Simulation summary

formula	symmetry	case	functional	remark	result	experiment
ZrSi2C3	Imm2	-	LDA	doubtful: it includes the strain energy of another functional's geometry	E_f -0.06 eV atom⁻¹	-
CaCdAsH	P63mc	+1.5% uniaxial strain along [11-20]	B1WC	-	calculated energy gap 1.90 eV	-
Si₄GeC₃	P4̄3m, no. 215	-0.8% biaxial strain in the (001) plane	PBEsol	without LO-TO splitting	maximum zone-center phonon frequency (no LO-TO splitting) 661 cm^-1	-
chalcopyrite AgGaS₂	I4̄2d, no. 122	-1.2% uniaxial strain along [110]	HSE06	-	calculated energy gap 2.23 eV	unstrained AgGaS2 (I-42d): band gap = 2.7 eV (77 K, photoluminescence excitation)